Computed values

Sc6Fe2Rh (space group Immm) by r2SCAN => g(E_F) 0.85 per eV per atom
In6Pd5 (space group #71) by r2SCAN => elastic constant C44 55.6 GPa, elastic constant C55 27.3 GPa, elastic constant C66 49.1 GPa
PtIrWNb (space group #47) by r2SCAN => NN Ir–Pt separation 2.78 Å, NN Nb–W separation 2.78 Å
CmIO5 (space group #15) by r2SCAN => average electron effective mass 0.51 m_e
hessite (silver telluride) by r2SCAN => shear elastic modulus 15.5 GPa, E-modulus 42.7 GPa, Poisson's ratio 0.38, density 8.24 g/cm^3, bulk modulus 55.7 GPa, elastic anisotropy (universal index) 0.47; vs expt.: density = 8.4 g/cm³ (hessite, calculated from X-ray cell), bulk modulus = 66.48 GPa (monoclinic beta-Ag2Te, powder, 300 K, high-pressure XRD)
MgLa2O4 (space group #64) by GW (G0W0@r2SCAN) => QP weight at the VBM 0.77, quasi-particle pole strength at the conduction band bottom 0.82
LiNa2CsCl4 (space group #63) by r2SCAN+rVV10 => NN Li–Cl separation 2.29 Å, NN Na–Cl separation 2.75 Å, NN Cs–Cl separation 3.40 Å
ZrSi2 (zirconium disilicide) (space group #65) by r2SCAN => volume 17.0 Å^3/atom; vs expt.: ZrSi2 (Cmcm): volume = 16.71 Å³/atom (diffraction)
AlCoNb6 (space group #200) by r2SCAN => unscreened intraband plasma energy 3.71 eV, lowest plasmon energy ħω_pl 19.76 eV, localised surface plasmon Q factor (−ε_1/ε_2) for 633 nm light 0.34, solar-weighted absorptance of an optically thick sample 32 %, fraction of daylight transmitted by a 10-nm-thick film 15 %, mean imaginary part of the interband dielectric function from 800 to 2500 nm 69
Ba2Pd4InGe (space group P-3m1) by r2SCAN => g(E_F) 0.51 per eV per atom
Mg2PdBi (space group P4/mmm) by r2SCAN => Pd-4d N(E_F) per eV per Pd atom 0.14, Bi-6s N(E_F) per eV per Bi atom 0.030, Bi-6p N(E_F) per eV per Bi atom 0.38
In5FrS8 (space group #12) by r2SCAN => E_g (r2SCAN, no SOC) 1.86 eV
MnNi3 (space group R-3m) by r2SCAN => elastic constant C11 319 GPa, elastic constant C12 142 GPa, elastic constant C13 93.7 GPa, elastic constant C33 383 GPa, elastic constant C44 76.6 GPa, elastic constant C14 -12.1 GPa
Pd4La2AsP3 (space group #115) by r2SCAN => mean imaginary part of the interband dielectric function from 800 to 2500 nm 33
VMn3I8 (space group #166) by HSE06 => calculated band gap 3.14 eV
NpAcO5 (space group #71) by r2SCAN shifted to the HSE06 gap with spin–orbit coupling => energy at which direct absorption first reaches 1 per micrometre 2.94 eV, calculated absorption onset relative to the band gap 0.34 eV, energy at which direct absorption first reaches 10 per micrometre 3.85 eV, α at 589 nm (direct transitions only) 0.00 per μm, ideal solar cell efficiency for a 0.5 μm thick absorber with direct absorption only 5.0 %
GaAuNb (space group #11) by r2SCAN => elastic constant C44 57.7 GPa, elastic constant C55 50.7 GPa, elastic constant C66 76.8 GPa, elastic constant C15 -0.8 GPa, elastic constant C25 7.5 GPa, elastic constant C35 -14.2 GPa
CuAg2PO4 (space group #1) by r2SCAN => bulk modulus B 79 GPa
NaMg2VF8 (space group Cmmm) by r2SCAN+U shifted to the HSE06 gap => refractive index n_a at 589 nm 1.44, index of refraction along b at a wavelength of 589 nm 1.40, refractive index along the c axis at 589 nm 1.45
IrSc2Sr3O9 (space group #164) by r2SCAN => average Bader charge of Sr 1.64 e, average Bader charge of Sc 2.06 e, average Bader charge of Ir 2.31 e, average Bader charge of O -1.26 e
Ag2NaBr4 (space group #74) by r2SCAN+rVV10 => CIE 1976 lightness 28, color coordinate a* -5, CIELAB b* (+ yellow, − blue) -9, metric chroma C*_ab 10
Cu3O6P (space group #36) by HSE06 => calculated minimum direct band gap 2.66 eV
Al4NiEuSi2 (space group #123) by r2SCAN => average Bader charge of Eu 1.27 e, average Bader charge of Ni -3.84 e, average Bader charge of Al 1.67 e, average Bader charge of Si -2.06 e
V2UAg2Se6 (space group #12) by r2SCAN shifted to the HSE06 gap => calculated absorption onset relative to the band gap 0.08 eV, energy at which direct absorption first reaches 10 per micrometre 1.10 eV, α at 589 nm (direct transitions only) 20 per μm, ideal solar cell efficiency for a 0.5 μm thick absorber with direct absorption only 26.7 %